WRhNi6 (I4/mmm) | DFT-PBEsol | transverse acoustic velocity v$_{T}$ in polycrystalline form: 3.064 km/s | elastic Debye temperature θ$_{D}$: 453.1 K
CdP$_{2}$Si chalcopyrite, Au-on-Cd substitution (AuCd), 1 in every 10 substituted | TASK | theoretical largest eigenvalue gap in the neighborhood of the Fermi level: 1.562 eV | theoretical HOMO-LUMO energy gap ΔE$_{HL}$: 0.000 eV [expt.: undoped CdP2Si (chalcopyrite, I-42d): band gap 2.2 eV (0 K)]
Cd$_{6}$HgS$_{4}$Se$_{3}$ (R3m), neutral Hg antisite on the S site (HgS) (site 1 of 4), calculated in a cell of 42 atoms | DFT (LDA) (remark: doubtful) | total magnetization of the cell: 0.000 Bohr magnetons
NiTi$_{2}$ (Fd-3m), Bi-on-Ti substitution (BiTi) (14-fold site), 1 in every 16 substituted | DFT (r2SCAN) | ΔE$_{sub}$: 0.2 eV
AgAl$_{3}$Ga$_{3}$Sr (P4mm) | DFT-PBEsol | density of states N(E) averaged over approximately E$_{F}$ ± 0.4 eV: 0.268 states/eV per atom | maximum zone-centre vibrational frequency of the computational cell: 319.4 cm⁻¹ | energy of mixing ΔE$_{mix}$ (reference states: SrAgAl$_{6}$ and SrAgGa$_{6}$, both in space group P4/mmm): -23.88 meV atom⁻¹
As$_{2}$BiLa$_{4}$Sb (P2/m), neutral La vacancy defect (VLa) (next to 3 As, 1 Bi and 2 Sb), calculated in a cell of 32 atoms | DFT-PBEsol | density of states N(E) averaged over approximately E$_{F}$ ± 0.4 eV: 0.249 states/eV per atom
KTe$_{5}$Tl (Cm), neutral K vacancy defect (VK), 28-atom cell, chemical potentials of the pure elements | DFT-PBEsol | energy of formation: 2.5 eV
WNbV2C3 (Cm) | hybrid DFT (HSE06) | density of states N(E) averaged over approximately E$_{F}$ ± 0.4 eV: 0.398 states/eV per atom
AuMg$_{3}$Zn$_{8}$ (Cm), neutral Au antisite on the Zn site (AuZn) (site 3 of 4), 36-atom cell, chemical potentials of the pure elements | hybrid DFT (HSE06) (remark: doubtful: it includes the strain energy of another functional's geometry) | energy of formation: -0.8 eV
Ta2Fe3Ga (P63/mmc) | DFT-PBEsol | lowest optical phonon frequency at Γ (imaginary shown as negative): 61.83 cm⁻¹
CdPb$_{2}$SnTe$_{4}$ (P4mm), Bi-on-Te substitution (BiTe) (next to 1 Cd, 1 Pb and 4 Sn), 1 in every 16 substituted | DFT (r2SCAN) | unit cell dimension a: 4.534 Å | length of lattice vector c: 12.71 Å | avg. dopant–NN distance (6 neighbors): 3.187 Å | ΔV$_{atom}$/V$_{atom}$: 0.082 %
CaAl2Si2-type As$_{2}$BaMg$_{2}$, (11-20) face, film thickness 13.4 Å | BLYP | valence band maximum below the vacuum level: 3.8 eV
AgCNO (Cmcm) | TASK | theoretical largest eigenvalue gap in the neighborhood of the Fermi level: 2.683 eV | theoretical HOMO-LUMO energy gap ΔE$_{HL}$: 2.683 eV [expt.: optical gap 4.0 eV (optical)]
Hf$_{3}$In$_{3}$Ti$_{2}$ (P6$_{3}$/mcm) | DFT (r2SCAN) | unit cell dimension a: 8.268 Å | length of lattice vector c: 5.589 Å | crystal density: 9.793 g/cm³ | mean NN distance: 2.865 Å | shortest interatomic distance: 2.795 Å
CaMg$_{3}$Zn$_{8}$ (Cm), Cd-on-Mg substitution (CdMg) (next to 3 Ca, 1 Mg and 12 Zn), 1 in every 9 substituted | HISS | density of states N(E) averaged over approximately E$_{F}$ ± 0.4 eV: 0.251 states/eV per atom
ScRhAs (P31m), Si substituting for As (next to 6 Rh and 3 Sc), 1 in 9 | DFT-PBEsol | unit cell dimension a: 6.582 Å | length of lattice vector c: 3.810 Å | avg. dopant–NN distance (9 neighbors): 2.538 Å | ΔV$_{atom}$/V$_{atom}$: -0.534 %
Li2TlMnBr6 (P-1), neutral Br vacancy (site 3 of 3), 30-atom cell | DFT (r2SCAN) | average outward displacement of the defect's nearest neighbors: 0.334 Å | maximum host-atom displacement Δr$_{max}$: 0.381 Å
HfZr3Sb2As2 (P3m1), neutral Hf-on-Sb antisite (next to 3 Hf and 3 Zr), 32-atom cell, from the pure elements | DFT (r2SCAN) | energy of formation: 5.1 eV
Mo$_{2}$O$_{6}$TiV (R3) | r2SCAN+rVV10 (remark: doubtful: the cells may differ in a second way, such as a distortion that only some of them made, so their differences needn't come from the stated change) | density of states N(E) averaged over approximately E$_{F}$ ± 0.4 eV: 0.272 states/eV per atom | spin polarization near the Fermi level: -54.60 %
Ba2MnO4 (I4/mmm) | HSE12s (remark: not the ground state) | density of states N(E) averaged over approximately E$_{F}$ ± 0.4 eV: 0.060 states/eV per atom | spin polarization near the Fermi level: 0.00 % | max. atomic spin moment m$_{s}$: 2.876 Bohr magnetons
Fe$_{3}$Sn (P6$_{3}$/mmc), (10-10) face, film thickness 4.6 Å | DFT (r2SCAN) | magnetization M: 2.0 Bohr magnetons per atom
CuSb$_{3}$Sr$_{2}$Zn$_{2}$ (P6$_{3}$/mmc), neutral Zn antisite on the Cu site (ZnCu), calculated in a cell of 48 atoms | DFT-PBEsol (remark: doubtful: the moment doesn't fit the electron count, so bands are partly filled on this k-mesh) | total magnetization of the cell: 0.654 Bohr magnetons | max. atomic spin moment m$_{s}$: 0.047 Bohr magnetons
CdZr (P4/nmm), (110) face, film thickness 6.5 Å | hybrid DFT (HSE06) | theoretical band gap: 0.0 eV
AlMgY (P6$_{3}$/mmc), (10-10) face, film thickness 13.1 Å | HSEsol | density of states N(E) averaged over approximately E$_{F}$ ± 0.2 eV: 0.665 states/eV per atom